Computed values

Ca2MgO3 [P-3m1]
functional: MACE-MPA-0 (machine-learned potential)
remark: without LO-TO splitting
top zone-centre optical mode: 545 cm-1

HgMoN2 [P6_3mc]
functional: PET-OMat-S (machine-learned potential)
atomic volume: 13 Å³ per atom

Ag4SnBi [F-43m]
functional: rev-vdW-DF2
atomic volume: 21 Å³ per atom

V3Nb3Ir2 [R32]
functional: r2SCAN+rVV10
calculated band gap: 0.0 eV

CdHg3ZnTe5 [Imm2], at 2 GPa
functional: DFT-PBEsol
atomic volume: 32 Å³ per atom

NbZrN [P4/nmm], on the lattice of NbMoN
functional: AM05
calculated band gap: 0.0 eV

ZnTeO4 [P2/c], at 8 GPa
functional: RS-DDH
calculated lowest direct band-gap energy E_dir: 3.981 eV

Sr2AuAs [R3m]
functional: DFT (r2SCAN)
enthalpy of formation: -1.0 eV atom⁻¹

Al2In2N2PAs [Pmm2]
functional: DFT (r2SCAN)
atomic volume: 18 Å³ per atom

Ga2Al3N3P2 [R3m], at 7.5 GPa
functional: MS-B86bl
calculated band gap: 0.0 eV

Ca2SnGeCl8 [P-1]
functional: hybrid DFT (HSE06)
calculated band gap: 3.7 eV

CsK2As [Fm-3m]
functional: DFT (r2SCAN)
calculated band gap: 1.5 eV

BeMn2O3 [Imm2], on the lattice of BeZn2O3
functional: hybrid DFT (HSE06)
magnetization M: 1.7 μB/atom

Ca2HgF6 [Immm], -1.2% biaxial strain in the (001) plane
functional: DFT-PBEsol
calculated band gap: 3.0 eV

Ba2BN2I [R-3m]
functional: PET-OMAD-S (machine-learned potential)
enthalpy of formation: -1.3 eV atom⁻¹

Sr2AgGa [Fm-3m]
functional: MACE-MPA-0 (machine-learned potential)
frequency of the lowest Γ-point optical mode (negative values denote imaginary frequencies): 44.24 cm-1

Al2In2PAsSb2 [Cm], -1.5% uniaxial strain along [100]
functional: r2SCAN+SOC
strain energy: 1.952 meV atom⁻¹
stress along the uniaxial loading direction (positive for tension): -1.487 GPa

CaLa2Ru [R-3m]
functional: BLYP
DOS near E_F (about ±0.2 eV): 0.739 states/eV per atom
Fermi-surface average of v_F: 2.711 10⁵ m/s

Sc3Ti3Ru2Al4 [I4/mmm], +2.25% shear strain between [100] and [001]
functional: DFT-PBEsol
remark: without LO-TO splitting
top zone-centre optical mode: 359 cm-1

BaPdSb [P-6m2]
functional: AM05
atomic volume: 29 Å³ per atom

Ag2CdZrTe4 [I-42m]
functional: DFT (r2SCAN)
enthalpy of formation: -0.5 eV atom⁻¹

MgZnTl2F6 [Fm-3m]
functional: DFT (LDA)
atomic volume: 13 Å³ per atom

TiCu3In2 [P4/mmm]
functional: optB86b-vdW
DOS near E_F (about ±0.2 eV): 0.422 states/eV per atom
degree of spin polarisation around E_F: 10.60 %
largest on-site spin moment: 0.526 μB

ThSi2-type yttrium disilicide, +1% biaxial strain in the (001) plane
functional: rev-vdW-DF2
atomic volume: 19 Å³ per atom
measured: unstrained YSi2 (P6/mmm): volume 17.53 Å³/atom (diffraction)